AgNpO2(SeO3) (P-1): theory against experiment

Volume
- calculated, r²SCAN+U: 14.89 Å³/atom
- calculated, r²SCAN: 14.86 Å³/atom
- measured: 14.67 Å³/atom (193 K, diffraction)